According to DFT-PBEsol, silver aluminium selenide (space group P-4m2) (remark: doubtful: it relaxed to a cell whose proportions differ from the given one's by over 8%) has a total energy with respect to the I-42d-ordered phase of 32.83 meV/atom.
According to DFT-PBEsol, RuPd3Co2Si3 (space group Amm2) (remark: without LO-TO splitting) has a highest optical phonon frequency at Γ of 418 cm-1.
According to mBEEF, D022 NbAl3 (space group I4/mmm) has an average volume per atom of 16 Å³/atom.
According to rev-vdW-DF2, tungsten(VI) oxytetrabromide (space group I4) has a conduction-band effective mass of 0.80 m0.
At the rev-vdW-DF2 level, Hf2TiSSe5 (space group P3m1) ((0001) in-plane biaxial strain of +1.5%, no out-of-plane cell relaxation) shows an electronic DOS in a window of about ±0.2 eV centered on the Fermi energy of 0.129 states/eV per atom, an energy difference ΔE with respect to the unstrained lattice of 4.159 meV/atom and a mean in-plane stress (negative in compression) of 1.982 GPa.
According to LAK, NbRh2Zn (space group Fm-3m) has an electronic DOS in a window of about ±0.2 eV centered on the Fermi energy of 0.699 states/eV per atom and an average band velocity magnitude at EF of 3.000 10⁵ m/s.
According to MS2, Na2TlPS4 (space group I-42m) (remark: doubtful) has a hole eff. mass (directional harmonic avg.) of 0.757 m0.
At the hybrid DFT (HSE06) level, Ba3Mg3In2Ga (space group P-62m) (+1% biaxial strain in the (11-20) plane) shows a theoretical energy gap of 0.0 eV.
At the hybrid DFT (HSE06) level, Hf3TiBi2As2 (space group P-6m2) shows a theoretical energy gap of 0.0 eV.
According to DFT-PBEsol, Cd3Hg2Se2Te3 (space group Cm) (+0.8% (001) biaxial strain) (remark: doubtful: it relaxed to a cell whose proportions differ from the given one's by over 8%) has an average volume per atom of 32 Å³/atom.
At the PBEsol+DMFT level, Mn2Al5Ga (space group Pbam) (remark: not the ground state) shows a largest lasting magnetic moment of any d shell in the paramagnetic regime of 2.062 μB and a highest instantaneous on-site magnetic moment of the d electrons of 2.605 μB.
At the hybrid DFT (HSE06) level, Y3Pt2AuIn3 (space group P-62m) shows an electronic DOS in a window of about ±0.2 eV centered on the Fermi energy of 0.373 states/eV per atom.
According to DFT-PBEsol, Ni9ZnIn2 (space group P4/mmm) has a calculated density of 9.513 g/cm^3, a nearest-neighbor distance averaged over all atoms of 2.524 Å, a unit cell dimension a of 3.647 Å, a c lattice constant of 10.80 Å and a mean distance between the indium site and the 12 closest atoms of 2.601 Å.
According to AM05, In3BiTe2 (space group I4/mmm) has a formation energy per atom of -0.2 eV atom⁻¹.
According to DFT (r2SCAN), cubic perovskite BaMoO3 (space group Pm-3m) has an average volume per atom of 13 Å³/atom.
According to hybrid DFT (HSE06), SrMgAg2In2 (space group P-3m1) has an average volume per atom of 25 Å³/atom.
At the rVV10 level, C4H4GaI3N2 (space group P-1) ((001) in-plane biaxial strain of +1.6%, no out-of-plane cell relaxation) shows a conduction-band effective mass of 5.07 m0.
At the DFT (r2SCAN) level, Fe7Pb (space group I4/mmm) shows a polycrystalline shear wave velocity of 2.153 km/s and a ΘD (elastic) of 305.1 K.
At the DFT (r2SCAN) level, Pd2Si (space group P-62m) (-1% biaxial strain in the (10-10) plane) shows an average volume per atom of 14 Å³/atom. Experiment gives unstrained Pd2Si (P-62m) a volume of 13.94 Å³/atom (diffraction).
At the PET-OMat-S (machine-learned potential) level, La8P3NS3 (space group R-3m) (+1% (10-10) biaxial strain) shows an average volume per atom of 28 Å³/atom.
At the HSE06+D3(BJ) level, C9H4Cl3IO (space group P-1) (at p = 6 GPa) shows a theoretical energy gap of 3.9 eV.
According to SevenNet-0 (machine-learned potential), NiAs-type ScTe (space group P63/mmc) (-1.5% biaxial strain in the (10-10) plane, other dimensions held) has an energy difference ΔE with respect to the unstrained lattice of 5.735 meV/atom and a mean in-plane stress (negative in compression) of -2.504 GPa.
According to DFT (r2SCAN), La4As2SSe2 (space group C2/m) has a unit cell dimension a of 16.31 Å, a lattice constant b of 4.397 Å, a c lattice constant of 7.451 Å, a calculated density of 5.697 g/cm^3, a nearest-neighbor distance averaged over all atoms of 2.955 Å and a ∠(a, c) of the conventional cell of 102.4 deg.
According to EAM (force field), TiCu2Al (space group P6_3/mmc) has a modulus of rigidity (Hill average) of 18.91 GPa, an E_Hill of 52.48 GPa, a stiffness matrix element C11 of 109.3 GPa, a stiffness matrix element C12 of 85.72 GPa, a stiffness matrix element C13 of 45.68 GPa and a stiffness matrix element C33 of 129.2 GPa.
At the PET-OMat-S (machine-learned potential) level, Ru2CoAl2 (space group I4/mmm) shows a modulus of rigidity (Hill average) of 79.09 GPa, an E_Hill of 205.9 GPa, a stiffness matrix element C11 of 220.7 GPa, a stiffness matrix element C12 of 157.3 GPa, a stiffness matrix element C13 of 138.1 GPa and a stiffness matrix element C33 of 248.5 GPa.
At the PET-OMat-S (machine-learned potential) level, Mn6GaGe (space group P4/mmm) (-1% (100) biaxial strain) shows an energy difference ΔE with respect to the unstrained lattice of 0.700 meV/atom and a mean in-plane stress (negative in compression) of -1.047 GPa.
At the DFT (r2SCAN) level, Ti2WMoCo8 (space group P3m1) (at 1.5 GPa) shows a theoretical energy gap of 0.0 eV.
At the r2SCAN+D3(BJ)-ATM level, C7H3F2N (space group P2_1/m) (at p = 1.5 GPa) shows a conduction-band effective mass of 2.16 m0.
According to PET-OMat-S (machine-learned potential), Sc4SnSe3 (space group Cmmm) has a lowest optical phonon frequency at Γ (imaginary shown as negative) of 78.03 cm-1.
According to hybrid DFT (HSE06), Ag6Ge2O7 (space group P21) (+2% uniaxial strain along [001], other dimensions held) has a theoretical minimum direct band gap of 1.433 eV, an energy difference ΔE with respect to the unstrained lattice of 1.193 meV/atom and a uniaxial stress (tension positive) of 1.268 GPa.
At the AM05 level, Cs4BiAsO5 (space group Cm) (remark: doubtful) shows a hole eff. mass (directional harmonic avg.) of 3.835 m0.
At the B1WC level, ST12 carbon shows a theoretical minimum direct band gap of 6.810 eV. In the lab, C (diamond) shows a smallest direct gap of 7.3 eV (E0' transition).